Computed values

r2SCAN meta-GGA gives the tantalum nitride TaN (P6₃/mmc, no. 194) a volume of 11 Å³ per atom. As measured, it has a volume of 9.89 Å³/atom (diffraction).

DFT (PBE) predicts that CaCu3Ru4O12 (Im-3) has a volume of 10 Å³ per atom. Measurements on it find a volume of 10.25 Å³/atom (diffraction).

PET-MAD-S 1.6 (machine-learned potential) gives the copper cadmium titanium telluride Cu₂CdTiTe₄ (I4̄2m, no. 121) (ε_[110] = +1%, uniaxial) a volume of 29 Å³ per atom.

DFT (PBE) gives Mo (under 5 GPa) a volume of 16 Å³ per atom. Experiment gives Mo (Im-3m) at ambient pressure a volume of 15.57 Å³/atom (diffraction).

r2SCAN meta-GGA gives SnGe2Si5 (P3m1) (+0.8% biaxial strain in the (0001) plane) a volume of 23 Å³ per atom.

DFT (PBEsol) predicts that Se (C2/m, no. 12) (under 1.5 GPa) has a volume of 21 Å³ per atom. Experimentally, Se (P21/c) at ambient pressure has a volume of 28.47 Å³/atom (173 K, diffraction).

PET-OMAD-S+D3(BJ) (machine-learned potential) predicts that SnSe2 (Ibam) has a volume of 28 Å³ per atom. In the lab, SnSe2 (P-3m1) shows a volume of 25.74 Å³/atom (diffraction).

SevenNet-l3i5 (machine-learned potential) gives the hafnium tin oxide HfSn₃O₈ (Amm2, no. 38) a volume of 12 Å³ per atom.

DFT (PBE) predicts that K (Im3̄m, no. 229) has a volume of 76 Å³ per atom. In experiments on it, the volume is 72.23 Å³/atom (78 K, diffraction).

GFN1-xTB (tight binding) gives the tin germanide SnGe (F222, no. 22) a volume of 20 Å³ per atom.

DFT-LDA predicts that KSe₃Cl (R3m, no. 160) has a volume of 29 Å³ per atom.

DFT (PBEsol) gives the ruthenium cobalt nickel silicide RuCo₂NiSi₈ (Pmmm, no. 47) a volume of 13 Å³ per atom.